Within HSE06, KRa2Nb3O10 (P1) is found to have a volume of 14.9 Å3/atom.
ScPtGa (Pnma) was studied in r²SCAN, where its bulk modulus B equals 135 GPa.
Within r²SCAN+U, MgNiO2 (I41/amd) is found to have a magnetization M of 0.00 μ_B/atom.
Ca2Zr2Co3Si3 (P4/nmm) was studied in r²SCAN (remark: the magnetic order is undecided), where its magnetization M equals 0.00 μ_B/atom.
Within r²SCAN, Ca2Ni3Be (R-3m) is found to have a magnetization M of 0.00 μ_B/atom.
KLiP2O6 (P21) was studied in HSE06, where its computed Eg (direct) equals 7.35 eV.
Tl3NbS4 (P-43m) was studied in HSEsol, where its computed Eg (direct) equals 3.90 eV, its mass per unit volume equals 3.19 g/cm³ and its energy relative to competing phases equals 68 meV atom⁻¹. As measured, Tl3NbS4 (I-43m) has an optical gap of 2.5 eV (optical transmittance edge).
Within r²SCAN+rVV10, Cu2PdI4 (I4/m) is found to have a computed band gap of 0.78 eV.
Sr2Fe2O5 (C2/c) was studied in r²SCAN+rVV10, where its mass per unit volume equals 5.24 g/cm³, its energy relative to competing phases equals 27 meV atom⁻¹ and its E_coh per atom equals 5.53 eV per atom.
B2 ScAl (110) was studied in r²SCAN, where its surface energy per unit area equals 1.32 J/m2.
Fe2In2Cr7S16 (R3m) (transition: Curie) was studied in r²SCAN fit to orders, Monte Carlo, where its TC (energy-mapping method) equals 257 K.
Within HSE06, AcGeO2N (P21) is found to have a ΔEf of -2.01 eV per atom.
Within r²SCAN+rVV10, Cr2CBr2 (P-3m1) is found to have a volume of 16.3 Å3/atom.
TlBO2 (R3) was studied in r²SCAN, where its volume equals 16.9 Å3/atom. Experimentally, TlBO2 (P41) has a volume of 15.91 Å³/atom (diffraction).
Tl3SI (C2/m) was studied in rev-vdW-DF2, where its ΔEf equals -0.44 eV per atom.
ZrBrCl (Pnma) was studied in r²SCAN+D3, where its mass per unit volume equals 4.88 g/cm³ and its energy relative to competing phases equals 0 meV atom⁻¹.
Within r²SCAN+U, MnVO4 (P2/c) is found to have a site magnetic moment (max.) of 3.27 Bohr magnetons, a saturation magnetic polarisation Js of 0.79 T, an absolute spin polarisation at the Fermi level of 100 % and a lowest energy among non-FM spin configurations, referenced to FM of 17 meV per magnetic atom.
Within r²SCAN+D4, Hg2OI (P2/m) is found to have a mass per unit volume of 8.50 g/cm³ and an energy relative to competing phases of 10 meV atom⁻¹.
Within PBE, CsAg (Pm-3m) is found to have a mass per unit volume of 4.30 g/cm³, an E_coh per atom of 1.56 eV per atom and an electronic DOS g(EF) of 0.04 per eV per atom.
Within PBE, LaTaSiO6 (C2/c) is found to have a ΔEf of -3.06 eV per atom.
LaO(O3) (Pcca) was studied in r²SCAN+rVV10, where its mass per unit volume equals 4.90 g/cm³, its energy relative to competing phases equals 146 meV atom⁻¹ and its E_coh per atom equals 4.92 eV per atom.
Within r²SCAN+U, BiCrO3 (Pnma) is found to have a mass per unit volume of 8.80 g/cm³. When BiCrO3 (perovskite, C2/c) is measured, the density is 8.715 g/cm³ (from unit-cell volume).
U2BN2 (I4/mmm) was studied in r²SCAN, where its computed band gap equals 0.00 eV.
Within r²SCAN, NaCoGeO4 (Cmc21) is found to have a mass per unit volume of 5.57 g/cm³ and an E_coh per atom of 4.58 eV per atom.